DFT results

Formula	Symmetry	System	Functional	Mean atomic volume [Å³ per atom]	measured
zincblende BeO	-	-3% (001) biaxial strain	GGA-PBEsol	6.6	unstrained BeO (P63mc): volume 6.90 Å³/atom (diffraction)
CIN	R3m	-	HSE06+D3	28.2	-
α-Zr	P6₃/mmc	-	PET-OMat-S (machine-learned potential)	23.4	volume 23.28 Å³/atom (diffraction)
HfSnSe2Te2	C2/m	+2% biaxial strain in the (100) plane	r²SCAN+D3(BJ)	29.8	-
wurtzite MgTe	-	-	HSE	33.7	volume 32.42 Å³/atom (diffraction)
GeSi4C5	Imm2	-	GFN1-xTB (tight binding)	11.5	-
S6 Sn1 Ti1 Zr1	Cm	-	BEEF-vdW	24.1	-
ZrNiCu4	F-43m	-	OFR2	12.8	-